Computed values

## NaSnP (P63mc)
DFT-PBE results
remark: without LO-TO splitting
top zone-centre optical mode: 308 cm^-1

## O5SbTa (Pm, no. 6)
DFT-PBE results
calculated band gap: 1.04 eV

## InGa2Al3N6 (P3m1), -1.6% biaxial strain in the (11-20) plane
DFT-PBEsol results
out-of-plane strain ε⊥ for the (11-20) orientation: 1.202 %

## Na2NbO6Ta (R3, no. 146), ε_biax = +2% in the (0001) plane
SevenNet-l3i5 (machine-learned potential) results
average volume per atom: 13.8 Å³ per atom

## WMoAl10 (P312)
DFT-PBEsol results
average volume per atom: 15.2 Å³ per atom

## AlAsInP (R3m, no. 160), ε_biax = -0.5% in the (0001) plane
SevenNet-l3i5 (machine-learned potential) results
frequency of the lowest Γ-point optical mode (negative values denote imaginary frequencies): 76.76 cm^-1

## Ge2S5SbSc, sheet, uniaxial strain of -1% parallel to the shortest primitive vector
hybrid DFT (HSE06) results
remark: doubtful
ionization energy: 6.82 eV

## AlMn7Sc4 (P-3m1, no. 164), -3% [11-20] uniaxial strain
SCAN results
average DOS within approximately ±0.4 eV of the Fermi level: 1.010 states/eV per atom

## AgIn2Sn (Cmmm, no. 65)
DFT (LDA) results
average DOS within approximately ±0.2 eV of the Fermi level: 0.469 states/eV per atom

## Mn3Pt (Pm-3m, no. 221)
LAK results
remark: not the ground state
calculated band gap: 0.00 eV
measured: Mn3Pt (cubic L1_2, Pm-3m): band gap = 0 eV (metallic, no gap)

## C2TaW (P4/mmm, no. 123), +1.5% equibiaxial strain in (001), other strain components zero
DFT-PBEsol results
average DOS within approximately ±0.2 eV of the Fermi level: 0.408 states/eV per atom
mean Fermi speed: 8.171 10⁵ m/s
average in-plane normal stress (+ tensile, − compressive): 13.33 GPa

## ordered Sn0.5Ge0.5 (P63/mmc, no. 194)
GFN1-xTB (tight binding) results
remark: doubtful: it relaxed to a cell whose proportions differ from the given one's by over 8%; without LO-TO splitting
top zone-centre optical mode: 198 cm^-1

## rock-salt CsCl (Fm-3m), +2% uniaxial strain along [110]
hybrid DFT (HSE06) results
calculated lowest direct band-gap energy E_dir: 6.298 eV
measured: unstrained CsCl (Pm-3m): band gap = 8.3 eV

## AlTc2 (I4/mmm, no. 139)
DFT-PBEsol results
formation energy per atom: -0.40 eV/atom

## PtTh (Cmcm, no. 63)
AM05 results
formation energy per atom: -1.14 eV/atom

## hexagonal InGaO3 (P63/mmc), at 1.5 GPa
HSE06@PBE results
calculated band gap: 3.20 eV
measured: InGaO3 (β-Ga2O3 type, C2/m) at ambient pressure: band gap = 3.3 eV (approximate)